First-principles data

- TeSe2 (P-3m1): r²SCAN+rVV10 shear modulus 19 GPa, Young's modulus 47 GPa
- Li2SnSe3 (Cc): r²SCAN+rVV10 density 4.05 g/cm³, energy above competing phases -7 meV/atom, cohesive energy 3.42 eV/atom; vs experiment: Li2SnSe3 (monoclinic): density = 4.078 g/cm³ (single crystal, calculated from X-ray cell)
- TeO2 (P212121): r²SCAN+rVV10 density 5.83 g/cm³, energy above competing phases -59 meV/atom, cohesive energy 3.85 eV/atom; vs experiment: TeO2 (P41212): cohesive energy = 3.57 eV per atom (heats of formation); TeO2 (α (paratellurite), P41212): density = 6 g/cm³ (single crystal)
- ScP3O9 (Cc): DFT-r2SCAN density 2.72 g/cm³, energy above competing phases -83 meV/atom, cohesive energy 5.74 eV/atom; vs experiment: ScP3O9 (I-43d): density = 2.53 g/cm³ (calculated from X-ray cell)
- Ca3SbBO3 (P63/mmc): DFT-HSE06 calculated least direct gap 3.22 eV, calculated band gap with spin-orbit coupling 2.72 eV
- Ra2ZrS4 (I4/mmm): r²SCAN+rVV10 lattice thermal conductivity in its best direction at 300 K by the Boltzmann equation in r2SCAN 2.32 W/(m K)
- Hf2ZrN4 (Pnma): DFT-HSE06 calculated band gap 2.0 eV
- TaRhGa (P-62m): the Boltzmann equation for a metal (on r²SCAN's electron-phonon coupling, with PBEsol's spin-orbit correction) mean free path of electrons at 300 K in r2SCAN, with any correction for spin-orbit coupling 3.0 nm, phonon-limited resistivity at 300 K 93.63 μΩ cm, resistivity at 300 K of a square wire 8 nm wide in r2SCAN, with any correction for spin-orbit coupling 62.2 μΩ cm, Drude lifetime of the electrons at 300 K in r2SCAN, with any correction for spin-orbit coupling 5.6 fs, ratio of the highest to the lowest resistivity by direction in r2SCAN, with any correction for spin-orbit coupling 2.50, phonon-limited resistivity at 300 K along the best direction in r2SCAN, with any correction for spin-orbit coupling 56.20 μΩ cm
- SnO(SeO4) (C2/c): r²SCAN+rVV10 energy of formation -1.1 eV/atom
- Si2BAs (I-42d): DFT-r2SCAN calculated least direct gap 0.27 eV
- AgZn3InS5 (P1): DFT-HSE06 calculated band gap 2.4 eV
- Er2Ni2Sn (P4/mbm): DFT-r2SCAN density 9.99 g/cm³, energy above competing phases 17 meV/atom, states at Fermi level 0.54 per eV per atom
- LuGaO3 (P63cm): DFT-r2SCAN lattice thermal conductivity in its best direction at 300 K by the Boltzmann equation in r2SCAN 17.25 W/(m K)
- ordered Mg0.5Hg0.5Te (I-42d): DFT-r2SCAN volume 35 Å³/atom
- Lu3NiGa5 (P-62m): DFT-r2SCAN calculated band gap 0.0 eV
- Nb12GaSn3 (Pmmm): DFT-r2SCAN calculated band gap 0.0 eV
- ZnInGaO4 (R3m), temperature: 300: Boltzmann equation in PBEsol mean lattice thermal conductivity at 300 K by the Boltzmann equation in PBEsol 21.03 W/(m K), lattice thermal conductivity in its worst direction at 300 K by the Boltzmann equation in PBEsol 16.41 W/(m K), ratio of the best direction's lattice thermal conductivity to the worst's at 300 K by the Boltzmann equation in PBEsol 1.42, mean width of the phonons, as a share of their frequency, at 300 K by the Boltzmann equation in PBEsol 1.50 %, share of the lattice thermal conductivity that is tunnelling between modes at 300 K by the Boltzmann equation in PBEsol 1.00 %
- MgScO(BO3) (Pnma): DFT-r2SCAN density 3.35 g/cm³, energy above competing phases -11 meV/atom, cohesive energy 6.55 eV/atom; vs experiment: density = 3.325 g/cm³ (warwickite, X-ray diffraction)
- PrNd6Se8 (Fm-3m): DFT-r2SCAN phonon-limited resistivity at 300 K 43 μΩ cm
- tetragonal ZrOS (P4/nmm): HSE06 with spin-orbit coupling where it matters, at 300 K density-of-states mass of the holes in HSE06 0.61 mₑ
- Y2BeO4 (Pnma): r²SCAN+rVV10 volume 13 Å³/atom; vs experiment: volume = 12.98 Å³/atom (diffraction)
- HgIn2O4 (Fd-3m): r²SCAN, without spin-orbit coupling, at 300 K density-of-states mass of the electrons 0.13 mₑ, density-of-states mass of the holes 22.81 mₑ
- Ca3AlGe3 (Imm2): DFT-r2SCAN net moment 0.0 μB/atom
- Nb6Mo5Ru (Immm): r²SCAN with the coupling to phonons Sommerfeld coefficient γ in r2SCAN, with any correction for spin-orbit coupling 20.29 mJ/(mol K²)
- Sc2Ru12P7 (P-6): DFT-r2SCAN density 8.69 g/cm³, energy above competing phases -27 meV/atom, cohesive energy 5.89 eV/atom, states at Fermi level 0.48 per eV per atom
- CaFe2O4 (Pnma): r²SCAN+U volume 11 Å³/atom
- tau-boride Ti3Co20B6: G₀W₀@PBEsol lifetime of electrons at 2 eV by G0W0 from PBEsol 5.2 fs, inelastic mean free path of electrons at 2 eV by G0W0 from PBEsol 0.7 nm, inelastic mean free path of electrons at 5 eV by G0W0 from PBEsol 0.6 nm, lifetime of holes at 2 eV by G0W0 from PBEsol 2.2 fs, inelastic mean free path of holes at 2 eV by G0W0 from PBEsol 0.2 nm, ratio of majority to minority electrons' paths at 2 eV by G0W0 from PBEsol 2.16
- Y2Pd3Sn5 (Cmc21): DFT-r2SCAN net moment 0.0 μB/atom
- 2H delafossite YCuO2: r²SCANh (remark: without LO-TO splitting) top optical phonon 741 cm-1
- Sc2Rh3Ge5 (010) surface (Cmc21): DFT-r2SCAN surface energy 1.1 J/m2
- Al2SnTe (I-42d): r²SCAN+rVV10 shear modulus 26 GPa, Young's modulus 66 GPa
- Ho2AgO4 (100) surface (Cmce): DFT-r2SCAN surface energy 1.1 J/m2